DFT results

CuInSiS4 (I-4); HSE06; calculated electronic band gap 2.81 eV
pyrite-type palladium diarsenide; anisotropic Eliashberg theory in r2SCAN; superconducting transition temperature from anisotropic Eliashberg theory with the r2SCAN functional 0.0 K
LiV2O5 (Pmn21); HSE06, on the structure from r2SCAN+U; high-frequency relative permittivity 4.11
platinum sesquisulfide (Pt2S3) (R-3m); r2SCAN+rVV10; unscreened plasma frequency along a 3.32 eV; plasma frequency along the b axis 3.32 eV; c-axis plasma frequency 0.64 eV; intraband plasma frequency maximised over crystal directions 3.32 eV
hexagonal MnNiGa (P6_3/mmc); r²SCAN; largest site-resolved magnetic moment 3.75 μ_B; μ_0M_s 1.19 T; Fermi-level spin polarization magnitude 3 %; magnetic energy difference ΔE = E_other − EFM (lowest-energy other order) 77 meV per magnetic atom
zircon scandium orthovanadate; r²SCAN; D_calc 3.78 g/cm3; energy relative to the most stable decomposition products -55 meV per atom; cohesive energy (E_coh) 6.48 eV per atom [experiment: density = 3600 kg/m³, or 3.6 g/cm³]
Sc2GeSe (I4_1/amd); r2SCAN+rVV10; E_form -1.45 eV per atom
disodium sulfite (Na2SO3) (P-3); r²SCAN; atomic volume 13.0 A^3/atom [experiment: volume = 13.10 Å³/atom (diffraction)]
Ti3OsB4 (Amm2); r²SCAN; E_form -0.81 eV per atom
Sr2Ga3Sn (P6/mmm); r²SCAN; D_calc 5.12 g/cm3; energy relative to the most stable decomposition products -7 meV per atom; cohesive energy (E_coh) 3.19 eV per atom; density of states at the Fermi level 0.24 per eV per atom
CeRh4Zn3 (R-3m); r²SCAN; E_form -0.57 eV per atom
Sc2SiTe (I4_1/amd); r²SCAN; atomic volume 23.2 A^3/atom
ordered Cd0.75Zn0.25S (I-42m); r²SCAN; maximum directional lattice thermal conductivity at 300 K from the Boltzmann transport equation with r2SCAN 9.90 W/(m K)
trinickel tellurate (Ni3TeO6) (R3); Boltzmann equation in the hybrid HSE06; proportion of lattice thermal conductivity due to interband phonon tunnelling at 300 K (Boltzmann transport, HSE06) 1.68 %; HSE06-BTE average phonon linewidth normalized by frequency at 300 K 1.32 %
scheelite-type calcium molybdenum oxide (I4_1/a); r²SCAN (remark: without LO-TO splitting); highest phonon wavenumber at q = 0 (without LO–TO splitting) 895 cm^-1 [experiment: highest zone-centre phonon = 877 cm⁻¹ (Raman spectroscopy)]
rutile FeF2 (P42/mnm), temperature: 300; Boltzmann equation in the hybrid HSE06 (remark: without scattering by spins); average κL at 300 K (HSE06, BTE) 8.77 W/(m K); phonon thermal conductivity κph in the direction where it is lowest, from the Boltzmann equation with HSE06 at 300 K 7.84 W/(m K); HSE06 Boltzmann-transport lattice thermal conductivity anisotropy (highest/lowest direction) at 300 K 1.35
Ta4SiB (P4/mcc), (100) surface plane; r²SCAN; WF 4.47 eV
Zr3BN (Cmcm); r²SCAN; relative spread of the superconducting gap over the Fermi surface (r2SCAN, with any SOC correction) 68 %; clean-limit London penetration depth (r2SCAN, with any spin-orbit correction) 77 nm; coherence length ξ of the defect-free superconductor from r2SCAN, with any correction for spin-orbit interaction 174 nm; λ⟨ω²⟩ (r2SCAN, with any SOC correction) 484 meV²; α²F-weighted log-average phonon energy from r2SCAN, including any correction for SOC 23.7 meV; Bc(0 K) 19 mT
TaVO4 (I4_1md), temperature: 300; HSE06; relative weight of the four-phonon channel in the scattering of phonons that carry heat, from HSE06-based Boltzmann transport at 300 K 5.9 %; phonon MFP at 50% of cumulative κL at 300 K from the HSE06 Boltzmann transport equation 73.4 nm
ordered AgGaSe0.5S1.5 (C2); r²SCAN; incompressibility 64 GPa
KBa2O (Cmme), (001) surface; r2SCAN+rVV10; γ_surf 0.21 J/m2
PdAu4In2 (Cmmm); r²SCAN; magnetic moment 0.00 μB/atom
AgMg2GaSe4 (Pmn2_1), temperature: 600, bands: hse06, carriers: electrons, doping: 19; phonons at Γ and the response to a field (r2SCAN); static dielectric constant εs (AMSET input) 7.9; effective polar-mode energy Epo 33 meV
CaVO2 (Fd-3m); r2SCAN+U; incompressibility 147 GPa
ordered MoSe0.5S1.5 (P3m1); HSE06; calculated minimum direct energy gap 1.73 eV
GeAs2S6 (R3); r2SCAN+rVV10; E_form -0.03 eV per atom
BaY2ZnO5 (I4/mcm); r2SCAN, of the electrons alone, at long wavelengths; optical birefringence 0.005; refractive index n 2.072
PdPS (Pbcn), gap: HSE06, wavelength: 1550, thickness: 500; r2SCAN with independent particles and HSE06's gap, at 1550 nm; refractive index at 1550 nm (for photon energies below the direct gap) 3.356; birefringence Δn at 1550 nm for a photon energy below the direct gap 0.673
Fe13Zn3 (Amm2); r2SCAN, with independent particles; imaginary refractive index k of the film at 365 nm 2.70; film n at 365 nm 2.40
tetraindium triselenide (In4Se3) (Pnnm); r2SCAN+rVV10; maximum directional lattice thermal conductivity at 300 K from the Boltzmann transport equation with r2SCAN 1.20 W/(m K)
Ca2Al2Se5 (P-3m1); r2SCAN+rVV10; E_form -1.52 eV per atom
Ba5Bi2O2 (P4/mmm); r²SCAN; static εr 40.6